Simulation summary

## bismuth selenoiodide (BiSeI) in Cmc21
rVV10 results
volume: 35.4 Å³ per atom
experiment: BiSeI (Pnma): volume = 32.34 Å³/atom (293 K, diffraction)